Computed values

B8N7P [Cm], -0.8% axial strain in the [100] direction by PET-MAD-S 1.6 (machine-learned potential) -> average volume per atom 6 Å^3/atom
Pt2ZnSe3 [P-3m1] by PET-OMat-S (machine-learned potential) -> elastic constant C44 14.14 GPa, Voigt-Reuss-Hill Poisson ratio ν_VRH 0.356, longitudinal wave velocity of the polycrystalline aggregate 3.131 km s⁻¹, transverse sound velocity vt of the polycrystalline aggregate 1.481 km s⁻¹, Debye temperature (elastic) 182.3 K
MgPb2S2Se [Imm2], -1.5% isotropic strain within the (001) plane by PBEsol -> average volume per atom 24 Å^3/atom
B20 RuGe [P213] by WC (remark: doubtful: it includes the strain energy of another functional's geometry) -> formation energy from the elements -0.3 eV/atom
1T-hafnium diselenide by GW (G₀W₀@PBE) -> calculated bandgap energy 1.0 eV; vs experiment: band gap 1.13 eV (CdI2 type, indirect, optical absorption)
YCl3 [P63/m], -2.4% uniaxial strain along [0001], other dimensions held by rSCAN -> calculated bandgap energy 4.4 eV
PtSeTe [P3m1], +1% axial strain in the [1-100] direction by r2SCAN+D3(BJ) -> average transverse strain -0.398 %
half-Heusler MgAuSn [F-43m] by PBEsol -> average volume per atom 22 Å^3/atom; vs experiment: volume 21.95 Å³/atom (diffraction)